Computed values

B2 CoAl (Pm-3m) by r²SCAN (remark: without LO-TO splitting) => top zone-centre optical mode 350 1/cm
HfTi2O6 (C222, No. 21) by PET-MAD-S 1.6 (machine-learned potential) => mean atomic volume 21.2 Å3/atom
ZnSiO3 (Imm2, No. 44) by PBEsol => mean atomic volume 8.7 Å3/atom; vs experiment: ZnSiO3 (C2/c): volume = 11.05 Å³/atom (diffraction)
Ag3Pt (Pm-3m, No. 221), biaxially strained by +2.25% in the (001) plane by r²SCAN => volumetric mass density 12.79 g/cm³, average nearest-neighbor distance 2.852 Å, minimum distance from Ag to its nearest neighbors 2.852 Å, largest Ag–ligand distance in the first coordination shell 2.932 Å, strain component in the direction normal to (001) -3.378 %
HfNb3O8 (Immm, No. 71), biaxially strained by +1.2% in the (010) plane by PBEsol => average DOS within approximately ±0.4 eV of the Fermi level 0.489 states/eV per atom
Ti3ZrO8 (P-4m2), on the lattice of Hf3ZrO8 by PBE => calculated min. direct gap 2.164 eV
Ga5AlP3As3 (Cm, No. 8), ε_[100] = +2%, uniaxial by PBE => calculated VBM–CBM gap 1.06 eV
ordered Ge0.25Si0.75 (P-4m2, No. 115), biaxially strained by -1% in the (100) plane by GFN1-xTB (tight binding) => mean atomic volume 22.3 Å3/atom
Cd6S5Se (P3m1), +0.8% biaxial strain in the (10-10) plane by PBEsol => lattice parameter c 20.43 Å, volumetric mass density 4.993 g/cm³, average nearest-neighbor distance 2.534 Å, minimum distance from S to its nearest neighbors 2.523 Å, largest S–ligand distance in the first coordination shell 2.533 Å, strain component in the direction normal to (10-10) -0.901 %
Fe2Pt3PdNi2 (Pmm2, No. 25), ε_[001] = -2.4%, uniaxial by EAM (force field) => mean atomic volume 12.7 Å3/atom
RuIrO4 (P2_1/c, No. 14) by r²SCAN => calculated VBM–CBM gap 0.00 eV
B6P (R-3m, No. 166), pressurized to 4.5 GPa by PBE => lowest ω_opt(Γ) (< 0 if imaginary) 329.4 1/cm, average electronic part of the relative permittivity 7.528, isotropically averaged refractive index n(λ → ∞) 2.744, optical birefringence (extraordinary minus ordinary) -0.002; vs experiment: B6P (R-3m) at ambient pressure: refractive index = 2.8 (at 589 nm, in the basal plane, 300 K)
CdPb3O4, ultrathin sheet by LDA (remark: doubtful) => IP 4.24 eV
ZrMoS4 (P-6m2, No. 187), in the unit cell of ZrMoSe4 by rVV10 (remark: doubtful) => average DOS within approximately ±0.2 eV of the Fermi level 0.216 states/eV per atom
PbGe4 (I-4m2, No. 119) by PBEsol => volumetric mass density 6.315 g/cm³, average nearest-neighbor distance 2.536 Å, unit cell dimension a 4.179 Å, lattice parameter c 29.98 Å, Ge-site bond length averaged over the 4 nearest neighbours 2.547 Å
ordered InSe0.5S0.5, ultrathin sheet by PBEsol (remark: without LO-TO splitting) => top zone-centre optical mode 276 1/cm
ordered MoS0.25Se1.75 (P3m1, No. 156) by GFN1-xTB (tight binding) (remark: doubtful: it relaxed to a cell whose proportions differ from the given one's by over 8%) => calculated min. direct gap 0.670 eV
AuMnSb (I-4m2, No. 119) by PBEsol => calculated VBM–CBM gap 0.00 eV
wurtzite InSb (P6_3mc, No. 186), biaxially strained by +1.2% in the (11-20) plane by PBE => mean atomic volume 36.7 Å3/atom; vs experiment: unstrained InSb (F-43m): volume = 33.98 Å³/atom (diffraction)
yavapaiite-type BaSnP2O8 by r2SCAN+D3(BJ)-ATM => CBM effective mass 0.63 m₀
hexagonal GeSb4Te7 (P-3m1, No. 164), biaxially strained by +1% in the (0001) plane by rev-vdW-DF2 => unit cell dimension a 4.347 Å, lattice parameter c 23.39 Å, volumetric mass density 6.301 g/cm³, average nearest-neighbor distance 3.044 Å, minimum distance from Ge to its nearest neighbors 3.016 Å, largest Ge–ligand distance in the first coordination shell 3.016 Å; vs experiment: unstrained GeSb4Te7 (hexagonal, P-3m1): a = 4.21, c = 23.65 Å; unstrained GeSb4Te7 (trigonal, P-3m1): density = 6.503 g/cm³ (calculated from lattice parameters)
Mo3ReS5Se3 (Cm), +2.4% biaxial strain in the (100) plane, other dimensions held by PBE+D3(BJ) => average nearest-neighbor distance 2.435 Å, minimum distance from Mo to its nearest neighbors 2.405 Å, largest Mo–ligand distance in the first coordination shell 2.577 Å
BiAuH2F2 (R3m, No. 160) by SevenNet-0+D3(BJ) (machine-learned potential) (remark: without LO-TO splitting) => top zone-centre optical mode 1227 1/cm
WMoSe4, sheet, +2.4% biaxial strain in its plane by HSE06@PBE (remark: doubtful: the step to a band edge, which was taken from another method's bands, may not hold here) => IP 5.44 eV
Mn2PF (R-3m) by LDA (remark: not the ground state; doubtful: it includes the strain energy of another functional's geometry) => E_form -0.53 eV/atom
Ta2Nb4AsP5 (Imm2), +3% uniaxial strain along [001] by r²SCAN => largest Ta–ligand distance in the first coordination shell 2.598 Å, mean transverse normal strain -0.744 %
Ca2Cu (Pnma) by PBE+D3(BJ) => mean atomic volume 29.7 Å3/atom
MnFeAs (P-62m, No. 189) by PET-OMat-S (machine-learned potential) => E_form -0.20 eV/atom
Na2PtH4 (I4/mmm), -3% biaxial strain in the (100) plane by PBEsol => CBM effective mass 0.54 m₀
NaCuSe (P4/nmm, No. 129), biaxially strained by +2.4% in the (110) plane by PBE => mean atomic volume 19.9 Å3/atom; vs experiment: unstrained NaCuSe (P4/nmm): volume = 19.11 Å³/atom (diffraction)
cubic Ag2O (Pn-3m) by CHGNet 0.3.0 (machine-learned potential) (remark: doubtful: the cell is unstable against strain in DFT) => elastic stiffness coefficient c11 50.95 GPa, elastic stiffness coefficient c12 52.00 GPa, elastic stiffness coefficient c44 -2.68 GPa
Hf2Zr3MoN6 (Cm, No. 8) by PET-OMat-S (machine-learned potential) (remark: without LO-TO splitting) => top zone-centre optical mode 633 1/cm